Crystal & Symmetry & Case & measured & Functional & net magnetic moment μ [μB per atom] \\
\hline
CrCl6 & P-31m, trigonal & same cell size and shape as MoCl6 & - & r2SCAN+D3(BJ) & 0.00 \\
Zn3InFeO6 & R3m, rhombohedral & - & - & EV93 & 0.25 \\
Y2FeC & Immm, orthorhombic & (001) in-plane biaxial strain of +1% & - & DFT (r2SCAN) & 0.39 \\
Na3CrBr6 & P-31c, trigonal & - & - & DFT (PBEsol) & 0.30 \\
Co3Pt & P-6m2, hexagonal & - & - & DFT (PBEsol) & 1.33 \\
MnPtGe & P63/mmc, hexagonal & - & MnPtGe (P-62c): saturation moment per atom 1.1 μB (powder, 1.8 K, SQUID magnetometry) & hybrid DFT (HSE06) & 1.39 \\
Fe6PdPt3Ni4 & P1, triclinic & - & - & DFT (PBEsol) & 1.45 \\
Co5In2Ni & R3m, rhombohedral & (10-10) in-plane biaxial strain of +2% & - & N12 & 0.99 \\